Computed values

AlGaO3 (R32) by PBEsol → mean atomic volume 9.1 Å3/atom
FeNi5 (P-3m1) by PBE → mean atomic volume 11.0 Å3/atom
PtNiCu2 (R3m) by optB88-vdW → mean atomic volume 12.9 Å3/atom
MnP-type PdSi (Pnma), (010) biaxial strain, ε = +0.8% by PET-OMAD-S (machine-learned potential) → mean atomic volume 14.6 Å3/atom [experiment: unstrained PdSi (Pnma): volume 14.51 Å³/atom (diffraction)]
TiSiO4 (C2), +1% biaxial strain in the (010) plane by PBEsol → mean atomic volume 15.3 Å3/atom
LiC6 (P6/mmm), (0001) biaxial strain, ε = -1.5% by GFN1-xTB (tight binding) → mean atomic volume 8.3 Å3/atom
MnFeCo2Ni4 (Pmm2) by MEAM (force field) → mean atomic volume 11.3 Å3/atom
NbP (I41md) by PET-MAD-S 1.6+D3(BJ) (machine-learned potential) → mean atomic volume 15.7 Å3/atom